Simulation summary

According to PBEsol, MoTiN2 [Amm2] has a Debye temperature from elastic constants of 877.9 K.
At the MS-PBEl level, PtNb2 [I4/mcm] (+1.6% equibiaxial strain in (001), other strain components zero) shows a N(E) within ~0.2 eV of E_F of 0.847 states/eV per atom, a strain energy per atom of 13.61 meV/atom and a mean in-plane stress σ_∥ (positive = tensile) of 7.897 GPa.
At the PBEsol level, Ru4NbWTi2 [P4/mmm] (remark: without LO-TO splitting) shows a highest optical phonon frequency at Γ of 250 cm⁻¹.
At the PBEsol level, SrB2Te4 [Cccm] shows a VRH shear modulus G of 18.62 GPa, a Hill-averaged Young's modulus of 46.61 GPa, a ν_H of 0.252, a polycrystalline longitudinal sound velocity of 3.235 km/s and a speed of sound (shear waves, polycrystal) of 1.864 km/s.
According to LDA, Ni5Ge [C2/m] has a net spin moment of 0.06 Bohr magnetons per atom.
Experiment gives SiO2 (P42/mnm) a volume of 7.77 Å³/atom (300 K, diffraction). At the non-SCC DFTB (tight binding) level, stishovite (SiO2) shows a cell volume per atom of 7.5 A^3/atom.
According to PBEsol, CdCu2GeS2Se2 [Fmm2] (-3.6% equibiaxial strain in (001), other strain components zero) (remark: without LO-TO splitting) has a highest optical phonon frequency at Γ of 376 cm⁻¹.
Measurements on unstrained ZrC (Fm-3m) find a volume of 12.98 Å³/atom (298 K, diffraction). According to PET-OMAD-S (machine-learned potential), rock-salt ZrC [Fm-3m] (+1.5% biaxial strain in the (110) plane) has a cell volume per atom of 13.0 A^3/atom.
Measurements on ZrNCl (R-3m) find a volume of 17.29 Å³/atom (diffraction). According to r2SCAN+D3(BJ), alpha-ZrNCl [Pmmn] has a cell volume per atom of 19.6 A^3/atom.
According to PET-OMAD-S (machine-learned potential), PtMg2 [C2/c] has a wavenumber of the lowest-lying optical phonon at the Brillouin zone centre (negative if imaginary) of 71.35 cm⁻¹.
According to GAM, Ca2SrSe3 [P-3m1] has a conduction-band effective mass of 0.43 m_0.
At the r2SCAN+rVV10 level, WCaSr2O6 [C2/m] shows a harmonic average of the effective mass of holes over crystal directions of 3.048 m_0.
When unstrained GaAgSe2 (I-42d) is measured, the highest zone-centre phonon is 252.1 cm⁻¹ (polarised infrared spectroscopy). At the HSE06 level, chalcopyrite GaAgSe2 (+0.8% uniaxial deformation along [110]) (remark: without LO-TO splitting) shows a highest optical phonon frequency at Γ of 242 cm⁻¹.
At the MVS level, ZnMg3O4 [C2/m] (pressurized to 3 GPa) shows a calculated minimum direct band gap of 5.013 eV.
According to LDA, AlSCl [P3m1] (+0.5% uniaxial deformation along [1-100]) has a cell volume per atom of 22.0 A^3/atom.
According to PET-OMat-S (machine-learned potential), ZnPtSrSi2 [F222] has a largest normal-mode wavenumber at the simulation cell's Brillouin-zone center of 352.0 cm⁻¹.
According to HSE06, AuAgPt2 [P2/m] has a calculated VBM–CBM gap of 0.00 eV.
At the LDA level, AlB2 [P6/mmm] shows a N(E) within ~0.2 eV of E_F of 0.124 states/eV per atom.
According to PBEsol, ZnCaSi [P63/mmc] has a unit cell dimension a of 4.181 Å, a c-axis length of 8.075 Å, a mass density of 3.629 g/cc and an average nearest-neighbour interatomic distance of 2.658 Å.
According to PET-OMat-S (machine-learned potential), CuPtLa2 [Amm2] has a ΔE_f of -0.69 eV/atom.
According to LDA, BiCaBaF [P4/nmm] has a cell volume per atom of 28.3 A^3/atom.
At the LDA level, PdPtCa2 [Fm-3m] shows a ΔE_f of -0.76 eV/atom.
According to DD-r2SCANH, TlGa3Al2P6 [P3m1] has a calculated minimum direct band gap of 1.463 eV.
According to PET-OMat-S (machine-learned potential), AlZn2MgCa [I-4m2] (under biaxial strain of -1.5% in the (001) plane) has a wavenumber of the lowest-lying optical phonon at the Brillouin zone centre (negative if imaginary) of 111.1 cm⁻¹.
At the HSE06 level, ZnRuSrH6 [R3m] shows a cell volume per atom of 10.8 A^3/atom.
At the PBEsol on HSE06 bands with spin–orbit coupling level, HgMg3O4 [Cmmm] shows a mean mobility of electrons over crystal directions at room temperature of 202.3 cm² V⁻¹ s⁻¹.
At the PBEsol level, Ga4InSb3P2 [Imm2] shows a ΔE_f of -0.16 eV/atom.
In the lab, Se (P3121) shows a volume of 27.26 Å³/atom (diffraction). At the r2SCAN+rVV10 level, trigonal Se [P3121] shows a cell volume per atom of 26.8 A^3/atom.
At the r2SCAN level, InScN2 [C2/m] shows a ΔE_f of -1.04 eV/atom.
At the optB88-vdW level, RhLaP [I41md] (-1.6% uniaxial deformation along [110]) shows a N(E) within ~0.2 eV of E_F of 0.547 states/eV per atom, a strain energy per atom of 1.796 meV/atom and a uniaxial tensile stress (negative in compression) of -1.843 GPa.
At the HSE06 level, ZrHf3 [Pm-3m] shows a ΔE_f of 0.11 eV/atom.
According to MS2, CdKCsS2 [P3m1] has a calculated minimum direct band gap of 1.228 eV.